First-principles data

According to DFT (LDA), a (100)-cut slab of NbAsP (about 8 Å thick (on the ordered crystal's own axes), with Si for the outermost As) has a calculated bandgap of 0.00 eV. According to DFT (LDA), the (110) surface of rock-salt ScS (space group Fm-3m) (3.6 Å film) has a calculated bandgap of 0.00 eV. When bulk ScS (Fm-3m) is measured, the band gap is 0 eV (a metal, no gap). According to hybrid DFT (HSE06), Mo2W2S5Se3 (space group Pm) has a calculated largest eigenvalue gap in the neighborhood of the Fermi level of 1.317 eV and a calculated E_LUMO − E_HOMO of 1.317 eV. According to DFT-PBE, a (11-20)-oriented surface of Al2BaP2 (space group P6_3/mmc) (7.9 Å film) has a surface energy γ of 0.63 J/m^2. At the DFT-PBEsol level, a (110)-oriented surface of rhenium ditelluride (space group Pa-3) (9.2 Å film) shows a surface energy γ of 0.89 J/m^2. At the DFT (r2SCAN) level, CsLiS (space group P63/mmc) shows a length of lattice vector a of 4.269 angstrom, a c-axis length of 10.58 angstrom, a mass density of 3.419 g/cc, a mean NN distance of 2.848 angstrom and a minimum interatomic distance of 2.465 angstrom. At the DFT (r2SCAN) level, a free-standing 2D crystal of In2SbI (space group P6_3mc) (2 layers) (remark: doubtful) shows a CBM depth below vacuum of 3.76 eV. At the DFT-PBEsol level, the (100) surface of marcasite-type RuAs2 (space group Pnnm) (13.6 Å film) shows a mean NN distance of 2.404 angstrom, a slab thickness between the outermost nuclei of 12.73 angstrom and a minimum interatomic distance of 2.358 angstrom. According to DFT (r2SCAN), the (100) surface of SrAuSi3 (space group I4mm) (4.4 Å film) has a mean NN distance of 2.654 angstrom, a slab thickness between the outermost nuclei of 2.644 angstrom and a minimum interatomic distance of 2.464 angstrom. At the rev-vdW-DF2 level, a sheet of alpha-MoCl3 (space group C2/m) (1 layer) shows a cleavage energy of 0.23 J/m^2. According to PBE0@PBE, a (010)-oriented surface of ZnCd2SeTe2 (space group Imm2) (4.4 Å film) has a CBM depth below vacuum of 3.08 eV. According to AM05, neutral Al on the Mo site in Al5Mo (space group P6_322) (48-atom cell) has a mean density of states in a window of roughly ±0.4 eV centred on EF of 0.282 states/eV per atom. According to DFT-PBE, GaAl2ScO6 (space group R3) (remark: doubtful: it includes the strain energy of another functional's geometry) has an energy of mixing ΔE_mix (reference states: Sc3GaO6 and Al3GaO6, both in space group R3) of 20.61 meV per atom. At the DFT (r2SCAN) level, HfZr2Ti3N6 (space group Cm) shows a mean density of states in a window of roughly ±0.4 eV centred on EF of 0.378 states/eV per atom. According to DFT-PBE, Ni-site Pt in L10 CuNi (space group P4/mmm) (25% Pt) (remark: doubtful: the average over energy may be far from the value at the Fermi level itself, and can even change the other way) has a mean density of states in a window of roughly ±0.4 eV centred on EF of 1.039 states/eV per atom. At the r2SCAN+SOC level, a (10-10)-oriented surface of zirconium monosulfide (space group P6_3/mmc) (5.8 Å film) (remark: doubtful: it includes the strain energy of another functional's geometry) shows a surface energy γ of 1.05 J/m^2. According to MACE-MPA-0 (machine-learned potential), a (11-20)-oriented surface of calcium nitride hydride (space group P-3m1) (7.0 Å film) has a surface energy γ of 0.92 J/m^2. At the PET-OMAD-S (machine-learned potential) level, SiGe (space group I-4m2) shows a V/N of 21.3 Å³ per atom. At the DFT-PBEsol level, a (010)-oriented surface of Si5C3 (space group Cm) (6.4 Å film) shows a mean NN distance of 1.794 angstrom, a slab thickness between the outermost nuclei of 6.356 angstrom and a minimum interatomic distance of 1.411 angstrom. At the DFT (r2SCAN) level, a neutral C vacancy in Mo2GaC MAX phase (space group P63/mmc) (32-atom cell) shows a mean density of states in a window of roughly ±0.4 eV centred on EF of 0.494 states/eV per atom. According to DFT-PBE, a (0001)-oriented surface of Mo3RbTe3 (space group P6_3/m) (9.1 Å film) has a CBM depth below vacuum of 4.07 eV. At the DFT-PBEsol level, Au2CaSi2 (space group Fmmm) shows a mean density of states in a window of roughly ±0.4 eV centred on EF of 0.295 states/eV per atom. At the TPSS level, a (100)-oriented surface of tetragonal germania (6.6 Å film) shows a CBM depth below vacuum of 5.85 eV. According to DFT-PBEsol, Nb2Zr4C3N3 (space group P-3m1) has a length of lattice vector a of 3.211 angstrom and a c-axis length of 15.75 angstrom.